Simulation summary

orthorhombic TaPt₂ [Immm, no. 71] (shear strain of +1.2% between the [100] and [010] directions) was studied in HSE06 (remark: without LO-TO splitting), where its maximum zone-center phonon frequency (no LO-TO splitting) equals 175 1/cm. Within PET-MAD-S 1.6 (machine-learned potential), tetragonal Pd₂Ag₂Al [I4/mmm, no. 139] (remark: without LO-TO splitting) is found to have a maximum zone-center phonon frequency (no LO-TO splitting) of 314 1/cm. tetragonal Fe₂CoGe [P4/mmm, no. 123] (biaxially strained by +1% in the (100) plane, cell otherwise fixed) was studied in PBEsol, where its density of states within about 0.2 eV of the Fermi energy equals 0.864 states/eV per atom, its average vF equals 1.909 10⁵ m/s, its spin polarization P close to the Fermi level equals -62.49 %, its maximum local spin moment equals 2.304 μ_B, its energy relative to the unstrained structure equals 2.940 meV atom⁻¹ and its ⟨σ∥⟩ (tension positive) equals 4.105 GPa. rhombohedral Ge₄SSeTe₂ [R3m, no. 160] was studied in PBEsol, where its G_VRH equals 28.43 GPa, its Young's modulus E in the Hill approximation equals 70.99 GPa, its elastic tensor component C11 equals 111.5 GPa, its elastic tensor component C12 equals 25.92 GPa and its elastic tensor component C13 equals 28.31 GPa. Within r²SCAN, tetragonal TiPtRhZn [I-4m2, no. 119] (remark: doubtful: two programs disagree under PBEsol) is found to have a basal-plane ρλ of 45.85 10⁻¹⁶ Ω m². Within PBEsol+DMFT, orthorhombic CaMgTi₄O₈ [Amm2, no. 38] is found to have a largest long-lived d-shell local moment in the paramagnetic state of 0.274 μ_B, a largest instantaneous d-shell moment m_inst of 1.362 μ_B and a m*/m_band of 1.469. rhombohedral BeZn₄S₄Te [R3m, no. 160] was studied in MACE-MPA-0 (machine-learned potential), where its average volume per atom equals 20.6 Å3/atom. cubic Fr₂KLaI₆ [Fm-3m, no. 225] was studied in r2SCAN+D3(BJ), where its formation energy per atom equals -1.95 eV per atom. cubic Li₂TlAs [Fm-3m, no. 225] was studied in PBEsol (remark: without LO-TO splitting), where its maximum zone-center phonon frequency (no LO-TO splitting) equals 273 1/cm. Within r²SCAN, C-type lutetium pyrosilicate (at 4 GPa) is found to have an a of 6.725 Å, a cell length b of 8.723 Å, a cell length c of 4.687 Å, a density of 6.394 g/cc, a nearest-neighbor distance averaged over all atoms of 1.721 Å and a minimum distance from O to its nearest neighbors of 1.613 Å. When Lu2Si2O7 (C2/m) is measured, a = 6.762, b = 8.835, c = 4.711 Å (293 K, X-ray diffraction, on the paper's own axes). When Lu2Si2O7 (thortveitite type, monoclinic, C2/m) at ambient pressure is measured, the density is 6.23 g/cm³. orthorhombic ZnSbSe [Pmn2₁, no. 31] was studied in LDA, where its formation energy per atom equals -0.14 eV per atom. orthorhombic iron diboride (FeB₂) [Pnma, no. 62] was studied in PET-OMAD-S (machine-learned potential), where its average volume per atom equals 7.0 Å3/atom. As measured, FeB2 (P6/mmm) has a volume of 8.12 Å³/atom (diffraction). rhombohedral BeCdZn₂Se₄ [R3m, no. 160] was studied in MACE-MPA-0 (machine-learned potential), where its formation energy per atom equals -0.66 eV per atom. Within PBEsol, tetragonal CaMoSe₄ [I4₁/a, no. 88] (remark: doubtful: differences from other cells or methods may come from unequal k-meshes, smearings or other settings; without LO-TO splitting) is found to have a maximum zone-center phonon frequency (no LO-TO splitting) of 336 1/cm. monoclinic Zn₇S₄TeSe₂ [Cm, no. 8] was studied in Stillinger-Weber (force field), where its B0 equals 86 GPa. Within PET-OMAD-S (machine-learned potential), tetragonal CaAuZn₃ [I4mm, no. 107] is found to have an elastic tensor component C44 of 25.25 GPa, a ν (Hill average) of 0.384, a longitudinal sound velocity vl (polycrystalline) of 3.438 km s⁻¹, a polycrystalline transverse sound velocity of 1.494 km s⁻¹ and a ΘD (elastic) of 189.2 K.